Calculated properties

formula & symmetry & case & theory & remark & result & observed \\
\hline
C8H4N2S2 & P21/c, No. 14 & at 4 GPa & DFT-LDA & - & calculated smallest direct gap 2.613 eV & - \\
ZnNiN & P4/mmm, No. 123 & - & DFT-LDA & doubtful: the average over energy may be far from the value at the Fermi level itself, and can even change the other way & density of states within about 0.2 eV of the Fermi level 0.746 states/eV per atom & - \\
Ag3Sn & Fm-3m, No. 225 & - & SevenNet-l3i5 (machine-learned potential) & - & elastic constant C11 68.91 GPa; elastic constant C12 82.45 GPa; elastic constant C44 21.13 GPa & - \\
In2Ga3AlAs6 & C222, No. 21 & - & PET-MAD-S 1.6 (machine-learned potential) & - & volume 24.6 Å³ per atom & - \\
Ti3TaTl2C2 & P3m1, No. 156 & at 4.5 GPa & r²SCAN & - & volume 14.9 Å³ per atom & - \\
PbSbNO2 & P4/mmm, No. 123 & - & CHGNet 0.3.0 (machine-learned potential) & - & bulk modulus 163 GPa & - \\
β-acetonitrile (methyl cyanide) & - & - & rVV10 & - & calculated band gap 6.09 eV & - \\
rhombohedral molybdenum(IV) sulfide & - & - & rev-vdW-DF2 & - & hole mass (harmonic mean over directions) 0.751 m_e & MoS2 (2H, P63/mmc): hole mass = 0.8 m_e (in the basal plane, 20 K, ARPES) \\
zinc-blende SiSn & - & - & B3LYP & - & calculated band gap 1.50 eV & - \\
PdPt2AgO6 & Cmmm & +2.4% biaxial strain in the (001) plane & SOGGA & - & calculated band gap 0.00 eV & - \\
LiBa2AgP2 & P-6m2 & - & AM05 & - & shear modulus (Hill average) 33.35 GPa; Young's modulus (Hill average) 81.50 GPa; elastic constant C11 104.5 GPa; elastic constant C12 27.13 GPa; elastic constant C13 27.34 GPa & - \\
Ir4CoAl5 & P4/mmm, No. 123 & - & MN15-L & - & net moment 0.06 μB per atom & - \\
AgInS2 & P-4m2 & - & PET-OMAD-S (machine-learned potential) & - & volume 23.9 Å³ per atom & AgInS2 (R-3m): volume = 19.76 Å³/atom (diffraction) \\
Fe3Cu & Cmcm, No. 63 & - & BEEF-vdW & doubtful: it includes the strain energy of another functional's geometry & energy relative to the P63/mmc order -73.77 meV/atom & - \\
LiNbO3-type zinc metagermanate & R3c, No. 161 & - & r²SCAN & - & median energy of the optical transitions 10.30 eV & - \\
Mg3IrO6 & R-3, No. 148 & - & MACE-MPA-0 (machine-learned potential) & - & lowest optical phonon at the zone centre (negative if imaginary) 101.0 cm⁻¹ & - \\
Ba2Zn2PAsO & Cm & - & SevenNet-0+D3(BJ) (machine-learned potential) & - & energy of formation -1.20 eV per atom & - \\
Hf2SnSiO8 & P2/m, No. 10 & - & optB88-vdW & - & hole mass (harmonic mean over directions) 1.911 m_e & - \\
C10H3Br2Cl2IN2 & P1, No. 1 & at 2 GPa & HSE06+D3 & - & calculated smallest direct gap 3.987 eV; hole mass (harmonic mean over directions) 4.379 m_e & - \\
Au8Zn2Al & C2/m, No. 12 & -3% biaxial strain in the (100) plane & r²SCAN & - & longest distance from Al to its first shell of neighbours 3.314 Å; strain normal to the (100) plane 5.440 % & - \\
CaLaCuSSe2 & Cmcm & - & GGA-PBEsol & - & lattice constant a 4.007 Å; lattice constant b 12.75 Å; lattice constant c 10.79 Å; density 5.212 g/cm³; mean distance to the nearest neighbour 2.568 Å & - \\
calcium zirconium oxide (CaZrO3) & R-3c, No. 167 & - & N12 & - & energy of formation -3.24 eV per atom & CaZrO3 (Pnma): formation enthalpy = -1765.2 kJ/mol, or -3.6591 eV/atom (298 K) \\
La4PtZn2Pd & Pmm2, No. 25 & - & r²SCAN & - & volume 26.5 Å³ per atom & - \\
TiSe5 & Cmcm, No. 63 & +2.4% biaxial strain in the (010) plane & rev-vdW-DF2 & - & volume 25.2 Å³ per atom & - \\